DFT results

Task: estimate the DFT-PBEsol result for tetragonal NbHf4N5(001) surface in No. 87.
Answer: work function φ 2.49 eV

Task: estimate the r²SCAN+rVV10 result for monoclinic HfS3 in No. 11.
Answer: modulus of elasticity in shear 28 GPa and modulus of elasticity in tension 70 GPa

Task: estimate the DFT-r2SCAN result for tetragonal RuTa4(310) surface in No. 87 (remark: on (310), next to Ta).
Answer: dissociation barrier of adsorbed H2O (r2SCAN) 0.31 eV, r2SCAN final-state (FS) energy of H2O split into neighbouring adsorbates -3.11 eV and r²SCAN transition state energy for dissociative chemisorption of H2O -0.551 eV

Q: What does DFT-r2SCAN give for a dilute O solute in Ti2Mo2C3 in C2/m?
A: The solution energy of O on the C site is -3.80 eV, the heat of solution of oxygen on the carbon sublattice at the solubility limit is 0.93 eV and the volume change per O atom substituting for C is -0.8 Å^3.

Task: estimate the r²SCAN+rVV10 result for beta-Ag2Se(111) surface (remark: perhaps lowered by a distortion).
Answer: E_surf 0.61 J/m2

Task: estimate the r²SCAN+rVV10 result for TlCuHfS3 in Cmcm.
Answer: total magnetic moment per atom 0.00 μ_B/atom

Q: What does DFT-r2SCAN give for ScMn4P2 in P42/mnm?
A: The compression modulus is 98 GPa.

Task: estimate the r²SCAN+rVV10 result for rhombohedral Sn2Ni2TiSc in No. 160.
Answer: formation energy per atom -0.62 eV per atom

Q: What does r²SCAN+rVV10 give for NaMgSb in P4/nmm?
A: The formation energy E_f of the most favorable swap defect between two different elements is 1.32 eV.

Q: What does DFT-r2SCAN give for HfSi2 in Fddd?
A: The formation energy per atom is -0.48 eV per atom.

Task: estimate the r²SCAN, against HSE06's band edges result for a Sb_Se center in tetragonal BeMgSe2 in No. 122.
Answer: donor energy level below the bottom of the conduction band 2.86 eV, acceptor ionization energy ΔEA from the valence band edge 1.80 eV and deepest defect level measured from the nearest band edge 1.80 eV

Task: estimate the DFT-r2SCAN result for NiRu in P4/mmm.
Answer: total magnetic moment per atom 0.00 μ_B/atom

Task: estimate the DFT-PBEsol result for DyNi2P2 in I4/mmm.
Answer: D_calc 8.36 g cm⁻³ and density of states at the Fermi level 0.31 per eV per atom

Task: estimate the r²SCAN+U result for CaCo3V4O12 in P1.
Answer: compression modulus 212 GPa

Q: What does r²SCAN+U give for rhombohedral MnCa4O5(10-17) surface in No. 166?
A: The E_surf is 0.94 J/m2.

Q: What does HSE06+D3 give for orthorhombic NbKB2O6 in No. 31?
A: The total magnetic moment per atom is 0.00 μ_B/atom.

Q: What does r²SCAN+rVV10 give for monoclinic VTe2 in No. 12?
A: The E_exfol is 22.1 meV/Å² and the exfoliation energy E_exf (dispersion term omitted) is 4.7 meV/Å².

Q: What does DFT-r2SCAN give for monoclinic Rb2CN2 in No. 12?
A: The mean atomic volume is 20.7 Å³/atom.

Task: estimate the the study of a defect (r²SCAN, against HSE06's band edges, with one trapped carrier's self-interaction removed) result for an Al_i center in tetragonal ZrO2.
Answer: mid-gap defect formation energy in the most favourable chemical-potential limit -1.04 eV and formation energy of the interstitial with the Fermi level at midgap, referenced to the pure element -1.55 eV

Task: estimate the r²SCAN+rVV10 result for tetragonal SO2F2 in No. 92.
Answer: modulus of elasticity in shear 5 GPa and modulus of elasticity in tension 13 GPa

Q: What does DFT-r2SCAN give for orthorhombic InCa2 in No. 62?
A: The compression modulus is 30 GPa.

Q: What does DFT-r2SCAN give for rhombohedral IrTa8(0001) surface in No. 148?
A: The E_surf is 2.89 J/m2.

Task: estimate the RPBE result for tetragonal DySe2(001) surface in No. 129.
Answer: hydrogen adsorption energy calculated with the RPBE functional 0.94 eV

Task: estimate the r²SCAN+rVV10 result for KAg3Te2 in C2/m.
Answer: D_calc 6.32 g cm⁻³, energy relative to competing phases -4 meV/atom and cohesive energy 3.01 eV per atom

Task: estimate the DD-RSH-CAM with spin-orbit coupling result for tetragonal AlGaMgO4 in No. 91.
Answer: calculated difference between the lowest direct and fundamental band gaps (E_dir − Eg) in DD-RSH-CAM 0.00 eV

Q: What does DFT-r2SCAN give for a neutral v_O center in α-Zn2SiO4?
A: The net moment change per monovacancy (ΔM_vac) is 0.00 Bohr magnetons.

In experiments on Nb2Ca2O7 (P21), the formation enthalpy is -3346 kJ/mol (298.15 K).
Task: estimate the DFT-r2SCAN result for monoclinic Nb2Ca2O7 in No. 14.
Answer: formation energy per atom -3.09 eV per atom

Task: estimate the DFT-r2SCAN result for cubic Ga2Ni6Y3 in No. 229.
Answer: mean atomic volume 15.8 Å³/atom

When CoTi (Pm-3m) is measured, the formation enthalpy is -82.6 kJ/mol (298 K, direct synthesis calorimetry).
Task: estimate the DFT-r2SCAN result for B2 CoTi in No. 221.
Answer: formation energy per atom -0.41 eV per atom

Task: estimate the DFT-r2SCAN result for orthorhombic Hf2O(100) surface in No. 58.
Answer: work function φ 4.34 eV

Task: estimate the DFT-PBEsol result for Ta5VC6 in C2/m.
Answer: compression modulus 336 GPa

Task: estimate the an optimally tuned hybrid (PBE-based, with a spin-orbit correction) result for GaAlAsP in R3m.
Answer: calculated Eg^dir − Eg (optimally tuned hybrid) 0.23 eV